According to r2SCAN meta-GGA, wurtzite AlSb [P63mc] (-0.75% biaxial strain in the (0001) plane) has an average volume per atom of 29.2 Å³ per atom. When unstrained AlSb (F-43m) is measured, the volume is 28.86 Å³/atom (diffraction).
According to optB88-vdW, Li2MgZnH6 [R3] has a formation energy of -0.21 eV atom⁻¹.
At the DFT (PBEsol) level, SrS3 [P-421m] shows a me* of 0.54 m_e.
According to HSE06 hybrid DFT, Hf3Sn [Pm-3m] has a lowest zone-center optical phonon frequency (negative if imaginary) of 113.1 cm⁻¹.